Nb2In2N (P63/mmc); r²SCAN; calculated bandgap energy 0.0 eV
CdBiBa2O6 (R-3), (01-15)-oriented surface; r²SCAN; specific surface energy 0.5 J/m²
scrutinyite-type tin(IV) oxide; HSE; calculated Eg^dir 3.21 eV; calculated SOC-corrected band gap 3.22 eV [measured: SnO2 (Pbcn): band gap = 3.74 eV (film, optical transmission)]
tantalum trisulphide (Pnma); vdW-DF3-opt2; ρ_calc 6.42 g/cm³; ΔE vs. competing phases 33 meV atom⁻¹; D(EF) 0.22 per eV per atom [measured: TaS3 (monoclinic, P21/m): density = 6.2 g/cm³ (X-ray diffraction)]
GaZnAs3 (Pnn2), (100)-oriented surface; r²SCAN; specific surface energy 0.4 J/m²
zinc carbodiimide (I-4m2), temperature: 300; Boltzmann equation in PET-MAD, on a structure that the potential relaxed and DFT didn't; coherence fraction κC/κL at 300 K (MLIP, BTE) 5.83 %; four-phonon scattering fraction for heat-carrying phonons at 300 K (BTE, MLIP) 36.0 %; cutoff MFP giving half of the total lattice thermal conductivity at 300 K by the BTE with a machine-learned force field 14.9 nm; phonon thermal conductivity along a at 300 K from the BTE with MLIP force constants 9.29 W m-1 K-1; bb component of the lattice thermal conductivity tensor at 300 K (BTE with MLIP force constants) 9.29 W m-1 K-1; MLIP-based BTE lattice thermal conductivity along c at 300 K 5.35 W m-1 K-1
Ni2TlO4 (Fd-3m); r²SCAN; atomic volume 11 Å3/atom
half-Heusler ScPtSb (F-43m), gap: HSE06, wavelength: 230, period: 100, width: 30, height: 150; r²SCAN+rVV10 with the gap of HSE06, with independent particles; n_film(230 nm) 2.43; extinction coefficient k of the film at 230 nm 1.75
Mg3N2 (Pbcn), bands: hse06, direction: fastest, kelvin: 600, field: 100, length: 50; ensemble Monte Carlo (on r²SCAN's valleys corrected by HSE06); mean electron velocity over the first 50 nm of travel (E = 100 kV/cm, T = 600 K) 1.20 10⁷ cm/s; electron drift mobility in the field direction from Monte Carlo simulation at 600 K 160 cm²/(V s)
Rb2MoO4 (Fd-3m), (100) surface; r²SCAN; valence band maximum below the vacuum level 5.8 eV
Au4SiSe4 (I-42m), temperature: 900, bands: hse06, carriers: holes, doping: 19; r²SCAN's bands fitted to HSE06's (with spin-orbit coupling); E_CBM − E_VBM of the bands used (HSE06+SOC) 0.75 eV
ScGeO (P4/nmm), spin-orbit: if heavy; r²SCAN; phonon-limited resistivity at 300 K along the most conductive direction (r2SCAN, with any spin-orbit correction) 8.38 micro-ohm cm; maximum-to-minimum directional resistivity ratio from r2SCAN with any spin-orbit coupling correction 74.10; phonon-limited resistivity at 77 K from the Ziman formula (r2SCAN, including any spin-orbit correction) 1.90 micro-ohm cm; (1/ρ)(dρ/dT) of the phonon-limited resistivity at 300 K in r2SCAN with any SOC correction 0.365 % per K; Drude relaxation time at 300 K (r2SCAN, with any spin-orbit correction) 9.0 fs; r2SCAN plasma energy including any spin-orbit correction 6.60 eV
SnHfS3 (Cmc21), (010)-oriented surface; r²SCAN+rVV10; specific surface energy 0.3 J/m²
barium cuprate (Cmcm); r²SCAN+U with independent particles and r²SCAN+U's gap; electronic contribution to the relative permittivity at the independent-particle level 4.79; absorption coefficient at 589 nm 12.85 per μm; photovoltaic efficiency limit for an absorber thickness of 50 nm 8.7 %
OsFePb2O6 (R3), (10-11)-oriented surface; r²SCAN (remark: may be polar); specific surface energy 0.8 J/m²
LuHfRhIr (F-43m); DFT-LDA; ρ_calc 15.80 g/cm³; ΔE vs. competing phases 31 meV atom⁻¹; D(EF) 0.56 per eV per atom